Q: What does PET-OMat-S (machine-learned potential) give for Cd2HgSe2S (P3m1)?
A: The bulk modulus is 45 GPa.

Q: What does DFT-PBEsol give for LaMn2Ge2 (I4/mmm, #139)?
A: The net magnetic moment is 0.83 μB/atom.
As measured, it has a saturation moment per atom of 0.6 μB (ThCr2Si2 type, powder, 4.2 K, at 20 kOe, Faraday method).

Q: What does DFT-PBE give for a (100)-oriented film of TiSi (about 10 Å thick, with Al for the outermost Si)?
A: The mean distance to the nearest neighbour is 2.491 Å, the height between the outermost atoms is 8.373 Å and the distance from a replaced site to the nearest atom of the rest of the film is 2.464 Å.

Q: What does PET-OMat-S+D3(BJ) (machine-learned potential) give for CdB2H8 (P42nm, #102)?
A: The volume is 9.3 Å³/atom.

Q: What does PBE0 give for akdalaite (HAl5O8)?
A: The calculated widest gap near the Fermi level is 7.744 eV and the calculated gap between filled and empty levels is 7.744 eV.

Q: What does SevenNet-l3i5 (machine-learned potential) give for Co2Cu (I4/mmm, #139)?
A: The formation energy is 0.04 eV/atom.

Task: estimate the DFT-PBEsol result for the (11-20) face of TaWMoP3 (P3m1, #156) (9.7 Å film).
Answer: calculated band gap 0.00 eV

Task: estimate the DFT-PBEsol result for a nanosheet of Na2ReI4Br2.
Answer: ionization energy 6.01 eV

Task: estimate the GFN1-xTB (tight binding) result for neutral carbon on the silicon site (C_Si) (next to 2 Ge and 2 Si) in Si2CGe (Pmm2, #25) (32-atom cell).
Answer: density of states within about 0.4 eV of the Fermi level 0.104 states/eV per atom

Task: estimate the DFT-PBEsol result for ilmenite NiTiO3 (R-3, #148) (remark: doubtful: it includes the strain energy of another functional's geometry).
Answer: formation energy -2.10 eV/atom
Experimentally, NiTiO3 (R-3) has a formation enthalpy of -1202 kJ/mol (298 K, Kubaschewski's thermochemical tables).

Task: estimate the rev-vdW-DF2 result for a nanosheet of CdSnCl4 (C2/m, #12) (1 layer).
Answer: electron affinity 3.96 eV

Task: estimate the BLYP result for the (010) face of ordered W0.5Mo0.5GeSi (Cmmm, #65) (16.2 Å film).
Answer: work function 4.00 eV